Computed values

Formula, Symmetry, System, experiment, Theory, Cell volume per atom [Å^3/atom]
ZnCd5S3Se3, P3m1, +1% biaxial strain in the (0001) plane, -, r²SCAN, 26.4
HfZrSi2 (hafnium zirconium silicide), P4/mmm, -, -, PET-MAD-S 1.6 (machine-learned potential), 19.1
NbPBr, P-6m2, -, -, LDA, 19.0
In5Al3N8, C2/m, +1% biaxial strain in the (010) plane, -, PBEsol, 11.2
InGaAlN3, P3m1, +1.2% uniaxial strain along [0001], -, PBEsol, 12.5
Si2GeSn, P-4m2, +1% biaxial strain in the (110) plane, -, GFN1-xTB (tight binding), 25.2
CsLuCuO3 (cesium lutetium copper oxide), Imm2, -, -, PBE, 16.3
Ni-Ga-Al compound Ni6GaAl, P4/mmm, -3% biaxial strain in the (001) plane, -, PBEsol, 10.7
hcp Al, P63/mmc, -, Al (Fm-3m): volume 16.41 Å³/atom (diffraction), LDA, 16.0
lead aluminate (PbAl2O4), Ama2, -, volume 14.14 Å³/atom (diffraction), PBE, 14.8
HfSnO4, R-3m, at 5 GPa, -, PBEsol, 10.6
CdCsI2Br, Pmmm, +1.2% uniaxial strain along [010], -, LDA, 36.6
B2AsSb, P3m1, -, -, revPBE, 16.3
thortveitite-type indium disilicate, -, -, "volume 11.89 Å³/atom (300 K, diffraction)", SevenNet-l3i5 (machine-learned potential), 12.4
MgZn2Se3, P3m1, -, -, PBEsol, 23.6
PbK4CS, R3m, -, -, PBE+D3(BJ), 34.9